Calculated properties

We ran PET-OMat-S (machine-learned potential) on GeSi5 (C2/m) (+2.4% biaxial strain in the (100) plane) and found that its mean atomic volume is 21.6 Å3/atom.
Experimentally, Cs2O (R-3m) has a volume of 33.10 Å³/atom (diffraction). We ran DFT (PBE) on caesium oxide (R-3m, no. 166) and found that its mean atomic volume is 39.2 Å3/atom.